DFT results

Crystal, Space group, Case, Theory, Remark, Result, measured
AlIn₂NSb₂, P3m1, P = 4 GPa, r²SCAN, -, "density of states within about 0.2 eV of the Fermi energy 0.159 states/eV per atom; intraband plasma frequency ω_p (isotropic average) 2.284 eV; ħω_p,ab 2.490 eV; ħω_p,c 1.803 eV; product of resistivity and electron mean free path, averaged over directions 57.19 10⁻¹⁶ Ω m²; ab-plane ρ × λ 49.35 10⁻¹⁶ Ω m²", -
GaAlBaB₂O₇, R3, -1.2% strain applied along the [112̄0] axis, PBEsol, -, average high-frequency dielectric constant 2.632; polarization-averaged long-wavelength refractive index 1.622, -
ordered CdSe₀.₁₂₅Te₀.₈₇₅, P4̄m2, -, PET-OMat-S (machine-learned potential), -, "lowest Γ-point phonon frequency excluding acoustic modes (imaginary reported as negative) 32.00 cm^-1; directionally averaged lattice thermal conductivity κ_L at 300 K 4.065 W/mK; basal-plane (⊥ c) lattice thermal conductivity at T = 300 K 3.998 W/mK; κ_L,c(300 K) 4.199 W/mK; average κ_L at 300 K (isotopically pure) 4.117 W/mK", -
PtSrSi₃, I4mm, -, HSE06, -, density of states within about 0.2 eV of the Fermi energy 0.254 states/eV per atom, -
Sb3GaS3Se3, R3, -, PBEsol, doubtful, average high-frequency dielectric constant 17.34; polarization-averaged long-wavelength refractive index 4.164, -
GaAlTe₃, Cc, under biaxial strain of -1% in the (100) plane, HSE12s, -, lowest Γ-point phonon frequency excluding acoustic modes (imaginary reported as negative) 38.49 cm^-1, -
CuIrLaCa, P3m1, -, HSE06, -, heat of formation -0.40 eV per atom, -
Tl₃TeBr, C2/m, under biaxial strain of -1.5% in the (100) plane, r²SCAN, -, volume per atom 36.7 A^3/atom, -
A15 PtTi₃, -, under biaxial strain of +1% in the (111) plane, MS-B86bl, -, volume per atom 16.0 A^3/atom, unstrained PtTi3 (Pm-3n): volume = 15.91 Å³/atom (diffraction)
ordered HgSe₀.₇₅Te₀.₂₅, R3m, under biaxial strain of -2.4% in the (112̄0) plane, r²SCAN, -, strain perpendicular to the (112̄0) plane 2.513 %, -
ordered Ga₀.₂₅In₀.₇₅As, P2/m, -, r2SCAN+rVV10, -, density of states within about 0.4 eV of the Fermi energy 0.375 states/eV per atom, -
AgLi2AsS4, I-42m, -, PBEsol, -, lowest Γ-point phonon frequency excluding acoustic modes (imaginary reported as negative) 48.79 cm^-1; average high-frequency dielectric constant 6.514; directionally averaged lattice thermal conductivity κ_L at 300 K 1.843 W/mK; basal-plane (⊥ c) lattice thermal conductivity at T = 300 K 2.061 W/mK; average κ_L at 300 K (isotopically pure) 1.850 W/mK; polarization-averaged long-wavelength refractive index 2.552, -